1. Ta$_2$RuOs in Fm$\bar{3}$m: r2SCAN+rVV10 D$_{calc}$ 17.18 g/cm^3, cohesive energy (E$_{coh}$) 8.31 eV atom⁻¹, total DOS at the Fermi energy 0.816 per eV per atom
2. W$_6$OBr$_3$Cl$_7$ in R32: r2SCAN+rVV10 D$_{calc}$ 6.39 g/cm^3, decomposition energy ΔE$_d$ (compound minus competing phases) 94 meV per atom, cohesive energy (E$_{coh}$) 4.77 eV atom⁻¹
3. Li$_2$Ca$_6$NiCu$_3$As$_6$(10$\bar{1}$2) surface in P$\bar{6}$2m, spin-unpolarized: r2SCAN+rVV10 E$_{surf}$ 1.1 J m⁻²
4. Ti$_2$V$_2$O$_9$(001) surface in C2/m: r2SCAN+rVV10 semilocal ionisation potential IP = E$_{vac}$ − E$_V$ 9.21 eV, CBM depth below vacuum (semi-local functional) 7.11 eV
5. Ta$_4$WGe$_3$(211) surface in I4/mcm: DFT (r2SCAN) E$_{surf}$ 2.1 J m⁻²
6. SrHf$_{18}$C$_4$N$_{17}$ in C2/m: DFT (r2SCAN) cell volume per atom 13 Å3/atom
7. 1T-MnO$_2$ in P$\bar{3}$m1: r2SCANh cell volume per atom 11 Å3/atom [measured: MnO2 (P42/mnm): volume = 9.25 Å³/atom (diffraction)]
8. NiCr2O7 in Pa-3: r2SCAN+U net spin moment 0.0 Bohr magnetons per atom
9. LiY$_3$Sc$_4$Si$_3$Te in P4/nmm: DFT (r2SCAN) enthalpy of formation -0.8 eV atom⁻¹
10. Na$_2$ZrGe$_2$O$_7$(110) surface in P$\bar{1}$: r2SCAN+rVV10 E$_{surf}$ 1.0 J m⁻²
11. Zn$_9$In(CN$_2$)$_{10}$ in P1: DFT (r2SCAN) net spin moment 0.0 Bohr magnetons per atom
12. Sr$_{16}$Ti$_7$IrO$_{31}$F in P4mm: r2SCANh cell volume per atom 14 Å3/atom
13. Cs$_{15}$Ca$_{16}$CrI$_{16}$Br$_{32}$ in Fmm2: r2SCAN0 cell volume per atom 40 Å3/atom
14. KLaMgTeO$_6$ in I$\bar{4}$: DFT (r2SCAN) D$_{calc}$ 5.69 g/cm^3, cohesive energy (E$_{coh}$) 4.98 eV atom⁻¹
15. Nd2Zn2I in P63/mmc: r2SCAN+rVV10 (remark: 4f moments left out; the magnetic order is undecided) net spin moment 0.2 Bohr magnetons per atom
16. CuHgPS$_4$ in Pna2$_1$: hybrid DFT (HSE06) computed band-gap energy 2.2 eV